Formula; Symmetry; System; Theory; Mean atomic volume [Å^3/atom]; expt.
Hf3MoN3; R3m, No. 160; -; DFT (PBEsol); 12.5; -
Bi8TeSe3P2; Pm, No. 6; -; rev-vdW-DF2; 29.2; -
Cu3CS4; I-42m; -; PET-MAD-S 1.6 (machine-learned potential); 15.3; -
Ga4Al4P5As3; Pmm2, No. 25; -; PBEsol+D3(BJ); 20.9; -
C2HgN2Se2; C2/m, No. 12; -; r2SCAN+D4; 21.5; -
NbWSe2Te2; P3m1; +1% biaxial strain in the (0001) plane; rev-vdW-DF2; 24.1; -
CH7P7O4; Pc; -; r2SCAN+D3(BJ); 14.2; -
S; C2/c, No. 15; at 6 GPa; HSE06+D3; 19.6; S (C2/c) at ambient pressure: volume 24.55 Å³/atom (163 K, diffraction)